Within DFT (PBEsol), monoclinic Pb4SSe3 (P21/m) is found to have a θD^el of 211.9 K.
Within DFT (r2SCAN), cubic La6Ga2NO (Fm-3m) is found to have a density of states within about 0.4 eV of the Fermi energy of 0.535 states/eV per atom.
Within r2SCAN+rVV10, a Sc dopant on a Ti site in trigonal TiTa2Nb5C4 (P3m1) (substitution level 1/4) is found to have a density of states within about 0.4 eV of the Fermi energy of 0.488 states/eV per atom.
Within rev-vdW-DF2, cubic MnN (Fm-3m) (remark: not the ground state) is found to have a density of states within about 0.4 eV of the Fermi energy of 0.637 states/eV per atom, an electron spin polarization in an energy window around EF of -29.21 % and a highest spin moment of any atom of 2.419 μ_B. Measurements on MnN (theta-MnN, tetragonally distorted NaCl type, I4/mmm) find an ordered moment of 3.3 μB (for Mn, 300 K, neutron powder diffraction).
Within DFT (r2SCAN), monoclinic YScTa2Ir4Sb2P2 (Pm) is found to have an electron effective mass of 0.31 m_0.
A Cl dopant on an O site in cubic Zr3Al2O (P4132) (substitution level 1/4) was studied in DFT (r2SCAN), where its lattice parameter a equals 7.460 Å, its average nearest-neighbor distance at the 6-coordinate dopant site equals 2.482 Å and its per-atom volume change ΔV/V0 equals 3.807 %.
Within HISS, a 2D slab of trigonal SnGe2Te3 (P3m1) (2 ML) is found to have a theoretical bandgap of 0.00 eV.
monoclinic Pd4Cu3InSn (Cm) was studied in DFT (r2SCAN), where its density of states within about 0.4 eV of the Fermi energy equals 0.321 states/eV per atom and its E_mix (ref. Pd4Cu3Sn2 and Pd4Cu3In2, both C2/m) equals -1.750 meV per atom.